DFT results

Within DFT-r2SCAN, Gd3NiSi2 (Pnma) is found to have a formation energy of -0.76 eV/atom. Na_i in ordered Mg0.25Cd0.75Te (P-43m) was studied in a hydrogen-like model (on r2SCAN+rVV10's band mass) (remark: a hydrogen-like estimate), where its defect's donor level, below the conduction-band bottom equals 0.02 eV and its defect's deepest level, from the nearer band edge equals 0.02 eV. Within DFT-r2SCAN, Ti6Ni2N (C2/m) (remark: +3.30 eV and +2.25 eV on other faces) is found to have an adsorption energy of H less that of N by r2SCAN of 1.849 eV. Pt8Cd (I4/mmm) was studied in DFT-r2SCAN, where its volume equals 15.6 Å³/atom. Ni3Pt (Pmmm) was studied in DFT-r2SCAN, where its volume equals 11.9 Å³/atom. Within r2SCAN+rVV10, the (112) surface of GaSn2Sb (I-42d) is found to have a surface energy of 0.63 J/m2. Within r2SCAN+rVV10, ordered CdSe0.5S0.5 (P3m1) is found to have a formation energy of -0.75 eV/atom. Within DFT-r2SCAN, Ti2Nb2SiC3 (P63/mmc) is found to have a density of 6.02 g/cm³, an energy above competing phases of 36 meV/atom, a cohesive energy of 7.03 eV/atom and a states at Fermi level of 0.22 per eV per atom. Within r2SCAN+rVV10, Y10Tl3Sb3 (P-62m) is found to have a formation energy of -0.83 eV/atom. CdAl4As4S (Cm) was studied in DFT-r2SCAN, where its formation energy equals -0.60 eV/atom. the HfTi3N (001) surface (Pmn21) was studied in RPBE, where its adsorption energy of CO by RPBE equals -3.03 eV. Measurements on Al5C3N (P63mc) find a volume of 11.22 Å³/atom (diffraction). Al5C3N (P63mc) (compare: mixture) was studied in RPBE, where its volume in RPBE equals 11.71 Å³ per atom and its formation energy in RPBE equals -0.273 eV per atom. In experiments on Eu2SiO4 (Pnma), the volume is 14.10 Å³/atom (diffraction). orthorhombic Eu2SiO4 was studied in DFT-r2SCAN, where its volume equals 13.7 Å³/atom. the CsNaCdS2 (105) surface (I-4m2) was studied in DFT-r2SCAN, where its surface energy equals 0.32 J/m2. Ni2PdSe2 (I4/mmm) was studied in DFT-r2SCAN, where its formation energy equals -0.28 eV/atom. Within the study of doping limits (r2SCAN+rVV10, against HSE06's band edges), Hg2CdSeS2 (Cmc21) is found to have a n-type doping limit below the conduction-band bottom of -0.66 eV and a p-type doping limit above the valence-band top of 0.09 eV.